Simulation summary

1. AlLiC (#216): DFT (r2SCAN) bulk modulus 137 GPa
2. Sc2InS4 (Fd-3m): DFT (r2SCAN) share of the positive part of the expansion at 300 K that modes with a negative Grüneisen parameter cancel, by r2SCAN 0.00 %, mean linear thermal expansion at 300 K in the full quasi-harmonic approximation by r2SCAN 16.5 10⁻⁶/K
3. Sn5CuNi4Ti4Sc (#160): hybrid DFT (HSE06) volume 17.5 Å³/atom
4. HfTaZnGa4Si (Pmm2): DFT (r2SCAN) volume 15.8 Å³/atom
5. WSi12As6 (#148): DFT (r2SCAN) net moment 0.00 μB/atom
6. rhombohedral AlLaO3, temperature: 300: Boltzmann equation in r2SCAN mean lattice thermal conductivity at 300 K by the Boltzmann equation in r2SCAN 9.82 W/(m K), lattice thermal conductivity in its worst direction at 300 K by the Boltzmann equation in r2SCAN 9.24 W/(m K), ratio of the best direction's lattice thermal conductivity to the worst's at 300 K by the Boltzmann equation in r2SCAN 1.19, mean width of the phonons, as a share of their frequency, at 300 K by the Boltzmann equation in r2SCAN 2.06 %, share of the lattice thermal conductivity that is tunnelling between modes at 300 K by the Boltzmann equation in r2SCAN 7.61 %; vs expt.: thermal conductivity = 9 W/(m K) (295 K)
7. spinel Ni2LiO4: r2SCAN, from the Fermi surface mean plasma frequency 1.97 eV
8. BiIn2La2Sb3 (#6), spin-orbit: if heavy: the Boltzmann equation for a metal (r2SCAN, scaled by Ziman's formula, with PBEsol's spin-orbit correction) phonon-limited resistivity at 77 K by Ziman's formula in r2SCAN, with any correction for spin-orbit coupling 9.96 μΩ cm
9. inverse perovskite BaLiF3: DFT (r2SCAN) energy of formation -3.80 eV/atom
10. V3O4 (#139): DFT (r2SCAN) bulk modulus 197 GPa
11. Be4SeS3 (P-43m): hybrid DFT (HSE06) computed least direct gap 3.55 eV, computed band gap with spin-orbit coupling 3.48 eV, density 2.93 g/cm³, energy above competing phases 13 meV/atom
12. (11-2)-oriented C14H24 surface (#12): r2SCAN+rVV10 surface energy 0.07 J/m2
13. Al5Ga3O12 (#1): hybrid DFT (HSE06) net moment 0.00 μB/atom
14. GeB2As4O11 (C2): hybrid DFT (HSE06) (remark: without LO-TO splitting) top optical phonon 1392 cm-1
15. Os4NbLu3 (#229): r2SCAN+rVV10 energy of formation -0.28 eV/atom
16. Cu2ZnSnTe2Se2 (C2), (11-1) surface: r2SCAN+rVV10 surface energy 0.54 J/m2
17. langasite-type NbFe3Sr3Si2O14: r2SCAN+U (remark: the magnetic order is undecided) largest atomic moment 3.82 μB, magnetisation 0.19 T, lead of parallel spins over the best other order -24 meV per magnetic atom; vs expt.: ordered moment = 3.87 μB (for Fe, 1.8 K, neutron powder diffraction)
18. (10-12)-oriented CaPo surface (#194): DFT (r2SCAN) surface energy 0.50 J/m2
19. (10-1)-oriented BiTmO3 surface (#15): DFT (r2SCAN) surface energy 0.86 J/m2
20. Ir2MnSe4 (#12): DFT (r2SCAN) density 8.96 g/cm³, energy above competing phases 55 meV/atom, cohesive energy 4.42 eV/atom
21. Al8Fe17Ta7 (#225): DFT (r2SCAN) bulk modulus 233 GPa
22. GeSiAs2 (#160): r2SCAN+D4 volume 23.5 Å³/atom
23. Bi2Zn (#92): hybrid DFT (HSE06) computed least direct gap 0.54 eV
24. CaTa2O6 (P-3): PBE0 volume 13.4 Å³/atom; vs expt.: CaTa2O6 (Pnma): volume = 12.41 Å³/atom (diffraction)